Calculated properties

MACE-MPA-0 (machine-learned potential) run on NiSi (space group P63/mmc) finished: volume = 13 Å³ per atom; vs experiment: NiSi (Pnma): volume = 12.10 Å³/atom (diffraction)
rev-vdW-DF2 run on SnGeS2 (space group Pmc21) finished: conduction-band effective mass = 0.33 m₀
PW91 run on Ta3Si3C5 (space group Cm, monoclinic), +1% biaxial strain in the (001) plane finished: D(E) averaged from about 0.4 eV below to about 0.4 eV above EF = 0.199 states/eV per atom
r²SCAN run on Y2PTe2S (space group P-3m1, trigonal) finished: D(E) averaged from about 0.2 eV below to about 0.2 eV above EF = 1.034 states/eV per atom
r²SCAN run on GaNi3 (space group Pm-3m, cubic) finished: D(E) averaged from about 0.2 eV below to about 0.2 eV above EF = 0.598 states/eV per atom, mean carrier speed at the Fermi energy = 3.101 10⁵ m/s, spin polarisation in the vicinity of the Fermi level = -61.31 %, maximum local spin moment = 0.339 μ_B
PBEsol+SOC run on B1 zinc monosulfide (remark: doubtful) finished: D(E) averaged from about 0.2 eV below to about 0.2 eV above EF = 0.133 states/eV per atom
PET-OMAD-S (machine-learned potential) run on KSrBr3 (space group P4/mbm) finished: min. optical phonon freq. at Γ (imag. as negative) = -39.27 cm⁻¹
PBE+D3(BJ) run on ordered InSe0.25S0.75 (space group P3m1, trigonal) finished: elastic constant C13 = 13.10 GPa, elastic constant C33 = 38.27 GPa, elastic constant C44 = 9.63 GPa, νH = 0.272
r²SCAN+rVV10 run on Li4HfCO6 (space group C2) finished: formation enthalpy = -2.4 eV per atom
GGA-PBEsol run on calcium trisulfide (CaS3) (space group Pmm2, orthorhombic), at 0.5 GPa finished: mean carrier speed at the Fermi energy = 13.49 10⁵ m/s
HSE run on ordered W0.5Mo0.5Se2, ultrathin sheet, +0.75% uniaxial strain along a shortest lattice vector (remark: doubtful: the k-points may have missed a band edge, or a crossing of bands) finished: ionisation energy = 5.6 eV
PBE+U run on Ga2Co15Gd2 (space group R-3m, rhombohedral) finished: maximum local spin moment = 7.030 μ_B
PET-OMAD-S (machine-learned potential) run on ordered Sn0.125Si0.875C (space group P3m1, trigonal) finished: min. optical phonon freq. at Γ (imag. as negative) = 73.40 cm⁻¹
WC run on V2TiWO8 (space group Pm, monoclinic) finished: D(E) averaged from about 0.4 eV below to about 0.4 eV above EF = 0.391 states/eV per atom, spin polarisation in the vicinity of the Fermi level = 64.72 %, maximum local spin moment = 1.451 μ_B
PW91 run on molybdenum (Mo) (space group Im-3m, cubic), +1.2% uniaxial strain along [111] finished: calculated band gap Eg = 0.0 eV; vs experiment: unstrained Mo (Im-3m): band gap = 0 eV (a metal, no gap)
r²SCAN+rVV10 run on CuTe (space group P63/mmc), at 2.5 GPa finished: D(E) averaged from about 0.4 eV below to about 0.4 eV above EF = 0.307 states/eV per atom
rev-vdW-DF2 run on PtWSe4 (space group P2/m), at 2 GPa finished: unit-cell edge length a = 5.383 Å, cell parameter along the b axis = 3.519 Å, c = 6.555 Å, ρ = 9.295 g/cc, mean distance to the closest neighbouring atom = 2.532 Å, shortest Se nearest-neighbour distance = 2.521 Å
r²SCAN run on K2GeBr6 (space group P4/mnc) finished: volume = 31 Å³ per atom
GGA-PBEsol run on NiFeB2 (space group Amm2, orthorhombic) finished: net magnetization = 0.3 μ_B/atom
MACE-MPA-0 (machine-learned potential) run on Zr7C3N4 (space group C2/m, monoclinic), +0.8% biaxial strain in the (001) plane finished: volume = 13 Å³ per atom
GGA-PBEsol run on Zr3SiO8 (space group R-3m, rhombohedral) finished: volume = 10 Å³ per atom
GGA-PBE run on n = 2 Ruddlesden–Popper Ti2Sr3O7, -2.4% uniaxial strain along [110] finished: unit-cell edge length a = 3.901 Å, c = 20.64 Å, ρ = 4.976 g/cc, mean distance to the closest neighbouring atom = 2.119 Å, shortest Sr nearest-neighbour distance = 2.511 Å, distance from strontium to the furthest atom in its first coordination sphere = 2.805 Å; vs experiment: unstrained Ti2Sr3O7 (I4/mmm): a = 3.899, c = 20.315 Å (295 K, powder XRD)
GGA-PBEsol run on CrTiCN (space group Cm), +3.6% shear strain between [001] and [010] finished: mean distance to the closest neighbouring atom = 2.040 Å, shortest Ti nearest-neighbour distance = 2.068 Å, distance from titanium to the furthest atom in its first coordination sphere = 2.128 Å
GGA-PBE run on NbTiSr2O6 (space group P4/mmm, tetragonal), +1.2% uniaxial strain along [001] finished: D(E) averaged from about 0.2 eV below to about 0.2 eV above EF = 0.192 states/eV per atom
rVV10 run on WMoS6 (space group Amm2), +3% biaxial strain in the (001) plane finished: calculated band gap Eg = 0.0 eV
GGA-PBEsol run on Co8NbW2Ti (space group P3m1, trigonal) (remark: doubtful) finished: net magnetization = 0.0 μ_B/atom
PET-MAD-S 1.6 (machine-learned potential) run on AgCuTa2S6 (space group Cmmm) (remark: without LO-TO splitting) finished: highest phonon wavenumber at q = 0 (without LO–TO splitting) = 422 cm⁻¹
PBE+D3(BJ) run on SbVSe4 (space group P-6m2, hexagonal), +1% uniaxial strain along [11-20] finished: mean ε_trans = -0.261 %
PET-MAD-S 1.6+D3(BJ) (machine-learned potential) run on ScYN2 (space group Cm, monoclinic) finished: volume = 13 Å³ per atom
rev-vdW-DF2 run on SbBN2 (space group P-6m2) finished: ρ = 4.255 g/cc, mean distance to the closest neighbouring atom = 1.925 Å, unit-cell edge length a = 3.334 Å, c = 6.510 Å, average distance from the Sb site to its 3 nearest neighbors = 1.925 Å
WC run on lead hafnium oxide (PbHfO3) (space group Pnma, orthorhombic) finished: volume = 14 Å³ per atom; vs experiment: PbHfO3 (Pbam): volume = 13.97 Å³/atom (diffraction)
GGA-PBEsol run on ordered Mg0.5Zn0.5SiO3 (space group C2/c, monoclinic), +0.75% shear strain between [100] and [010] finished: conduction-band effective mass = 0.45 m₀